L12 AuCu3 [Pm-3m], -1.6% biaxial strain in the (001) plane by BLYP => density of states within about 0.2 eV of the Fermi level 0.285 states/eV per atom, energy relative to the unstrained cell 1.888 meV/atom, mean in-plane stress, positive in tension -1.631 GPa
Ge1 Pb2 Se3 [P3̄m1], (101̄0) plane strained biaxially by +0.5% by DFT-PBE => energy relative to the unstrained cell 0.392 meV/atom, mean in-plane stress, positive in tension 0.451 GPa
simple cubic Bi by DFT (LDA) => volume 33 Å³ per atom [lab value: Bi (R-3m): volume 35.39 Å³/atom (diffraction)]
Ba1 C1 Cd2 Se1 [P3m1] by DFT-PBEsol => volume 23 Å³ per atom
ordered Ge₀.₇Si₀.₃ [R3m] by PET-MAD-S 1.6 (machine-learned potential) => formation energy 0.0 eV per atom
Cl6 Ge1 Zr1 [P3̄1m] by optB88-vdW => lowest optical phonon at the zone centre (negative if imaginary) -74.90 cm⁻¹
Al3 Pt5 [Pbam], (001) plane strained biaxially by +2.4% by PET-OMat-S (machine-learned potential) => energy relative to the unstrained cell 10.50 meV/atom, mean in-plane stress, positive in tension 4.507 GPa
Cd1 S3 Se1 Zn3 [Amm2] by DFT-PBE => formation energy -0.7 eV per atom